First-principles data

orthorhombic Ni5Sn (Cmmm, no. 65) | r2SCAN (remark: doubtful: the cells may be in different spin or electronic states, so their differences needn't come from the stated change) | density of states within about 0.4 eV of the Fermi level: 1.373 states/eV per atom
Sn4Ge7Si (P3m1), -3% biaxial strain in the (0001) plane | WC | density of states within about 0.4 eV of the Fermi level: 0.186 states/eV per atom
trigonal ordered TiS1.25Te0.75 (P3m1, no. 156), uniaxially strained by +1.2% along [11-20] | HSE06+D3(BJ) | density of states within about 0.4 eV of the Fermi level: 0.308 states/eV per atom | energy relative to the unstrained cell: 0.686 meV/atom | uniaxial stress, positive in tension: 1.170 GPa
η-Mn3N2, -1.5% isotropic strain within the (001) plane | PBEsol (remark: doubtful: the cells may be in different spin or electronic states, so their differences needn't come from the stated change) | density of states within about 0.4 eV of the Fermi level: 0.645 states/eV per atom | highest zone-centre vibration of the computed cell: 590.4 cm⁻¹ | largest spin moment on one atom: 2.418 μB | energy relative to the unstrained cell: 5.027 meV/atom [expt.: unstrained Mn3N2 (I4/mmm): ordered moment = 3.4 μB (for Mn, 11 K, neutron powder diffraction)]
Sr2PdPtAg2Ge4 (C222) | vdW-DF3-opt1 | density of states within about 0.4 eV of the Fermi level: 0.457 states/eV per atom
monoclinic Ca4LaY3Zn4 (Cm, no. 8) | vdW-DF3-opt2 | density of states within about 0.4 eV of the Fermi level: 0.987 states/eV per atom
half-Heusler MgPtSb (F-43m, no. 216) | TPSS | density of states within about 0.4 eV of the Fermi level: 0.421 states/eV per atom
hexagonal YMgB4 (P6/mmm, no. 191), superlattice with a 1 + 1 repeat | MS-PBEl | density of states within about 0.4 eV of the Fermi level: 0.269 states/eV per atom
orthorhombic Sc2ZrPd2Pt (Immm, no. 71) | PBEsol | density of states within about 0.4 eV of the Fermi level: 0.558 states/eV per atom | highest zone-centre vibration of the computed cell: 234.6 cm⁻¹
orthorhombic IrGe2 (Pnnm, no. 58) | SCAN | density of states within about 0.4 eV of the Fermi level: 0.389 states/eV per atom
NiPt2Co (P4/mmm) | HSE06 | density of states within about 0.4 eV of the Fermi level: 0.419 states/eV per atom | spin polarisation near the Fermi level: -51.38 % | largest spin moment on one atom: 2.414 μB
orthorhombic CoNiCuIn (Pmmm, no. 47) | PBEsol+SOC | density of states within about 0.4 eV of the Fermi level: 1.061 states/eV per atom | largest spin moment on one atom: 1.167 μB | largest orbital moment on one atom, in size: 0.089 μB
trigonal W4Mo2C3Si3 (P3m1, no. 156) | LDA (VWN) | density of states within about 0.4 eV of the Fermi level: 0.428 states/eV per atom
trigonal ordered TaSe0.75S1.25 (P3m1, no. 156) | LDA | density of states within about 0.4 eV of the Fermi level: 0.487 states/eV per atom
CrAu5 (Cmmm), -1.5% biaxial strain in the (001) plane | r2SCAN-L | density of states within about 0.4 eV of the Fermi level: 0.352 states/eV per atom | largest spin moment on one atom: 3.800 μB
BaCu2In (Pmma) | HSE12s | density of states within about 0.4 eV of the Fermi level: 0.499 states/eV per atom